According to PBE, rhombohedral ordered KBa₁.₅SrCa₀.₅ (R3m) has a heat of formation of 0.12 eV per atom.
According to HSE06@PBE, the (100) face of ferroelectric orthorhombic hafnium(IV) oxide (5.2 Å film) (remark: doubtful: a label or description may not fit the structure that was computed) has a calculated minimum direct band gap of 5.921 eV. In the lab, bulk HfO2 (monoclinic, P21/c) shows a smallest direct gap of 5.61 eV (powder, 300 K, diffuse reflectance).
At the r2SCAN+D3(BJ) level, an atomically thin sheet of monoclinic HgPSe₃ (C2/c) (1 layer) shows a calculated band gap of 1.77 eV.
At the r²SCAN level, a (111) film of Pt3Zn (about 9 Å thick, with Al for the outermost Zn) shows a density of states within about 0.2 eV of the Fermi energy of 0.786 states/eV per atom.
According to MEAM (force field), cubic Cr₃Fe (Fm3̄m) (remark: not the ground state) has a cell volume per atom of 11.9 Å^3/atom.
According to PBEsol, an atomically thin sheet of HfSSe (under +2.4% of biaxial strain in its plane) (remark: doubtful) has an electron affinity of 4.99 eV.
At the SevenNet-l3i5 (machine-learned potential) level, the (112̄0) face of hexagonal LaYAl₆ (P6̄m2) (12.9 Å film) shows a surface formation energy of 0.84 J/m^2.
At the PBE+rVV10L level, a sheet of YCI (C2/m) (1 layer) shows a vacuum work function of 4.40 eV.